BrCuH6N2 (#15) by hybrid DFT (HSE06) → computed bandgap energy 3.5 eV
NaNbSe2 (#194) by r2SCAN+rVV10 → computed bandgap energy 0.7 eV
F2OV (#46) by DFT-PBE → volume per atom 13 Å³ per atom
Li2Si4Zn (#82) by hybrid DFT (HSE06) → computed bandgap energy 0.6 eV
CaMnO4Sr (#107) by r2SCAN+U → theoretical density 4.81 g/cc, formation energy ΔEcp relative to the most competing phases 15 meV per atom
Cu3NaPt2 (#191) by DFT (r2SCAN) → shear modulus μ 58 GPa, Young's modulus 152 GPa
cubic perovskite Cl3MnRb by PBEsol+DMFT at 600 K → magnetic-ion contribution to the states at the poorer edge of the DMFT gap (0 if there is no gap or a wide band sets it) 25 %, mean persistent Mn moment (DMFT) 4.9 μB
Cr3S6V (#44) by DFT (r2SCAN) → net magnetization 1.1 μ_B/atom; vs expt.: V0.25Cr0.75S1.5 (alloy, R-3): saturation moment per atom = 0.092 μB (5 K, SQUID)
FeNaO2 (#14) by r2SCAN+U → max. atomic moment 3.69 μB, net magnetization 0.00 T, energy advantage of parallel spin alignment over the best alternative arrangement -284 meV per magnetic atom; vs expt.: FeNaO2 (R-3m): saturation moment per atom = 1.25 μB (in a saturating field, pulsed-field magnetization to 25 T); FeNaO2 (β, Pna21): ordered moment = 4.2 μB (for Fe, 290 K)
MoIBr3 (P2/m) by r2SCAN+rVV10 → max. atomic moment 1.96 μB, net magnetization 0.00 T, energy advantage of parallel spin alignment over the best alternative arrangement -153 meV per magnetic atom
BaH4N2 (#12) by a fit to the RPA's screening (on r2SCAN's bands) → screening wave vector 1.23 Å⁻¹
BaTe3V (#194) by DFT-PBE → computed bandgap energy 0.0 eV
BrNbS (#216) by r2SCAN+rVV10 → theoretical density 5.05 g/cc, formation energy ΔEcp relative to the most competing phases 19 meV per atom, atomisation energy per atom 5.03 eV atom⁻¹
antiperovskite NSbSr3 by hybrid DFT (HSE06) → formation energy per atom -1.0 eV atom⁻¹
AlV4 (#166) by DFT (r2SCAN) → net magnetization 0.0 μ_B/atom
L12 GeMn3 by DFT (r2SCAN) → formation energy per atom -0.1 eV atom⁻¹
KInBr2 (P21/m) by r2SCAN+rVV10 → volume per atom 33 Å³ per atom
AgCl6FeRb2 (#166) by r2SCAN+rVV10 → formation energy per atom -1.6 eV atom⁻¹
KAgSe (P4/nmm) by an optimally tuned hybrid with spin-orbit coupling → computed bandgap energy 1.9 eV
CrLiMo2O8 (#12) by r2SCAN+U → formation energy per atom -2.1 eV atom⁻¹
CrO (#131) by r2SCAN+U → net magnetization 0.0 μ_B/atom
FeN2Nb (#194) by DFT (r2SCAN) → formation energy per atom -0.7 eV atom⁻¹
O9Sc2Y4 (#12) by DFT-PBE → computed bandgap energy 3.7 eV
LuRhS3 (#62) by hybrid DFT (HSE06) → computed minimum direct band gap 1.09 eV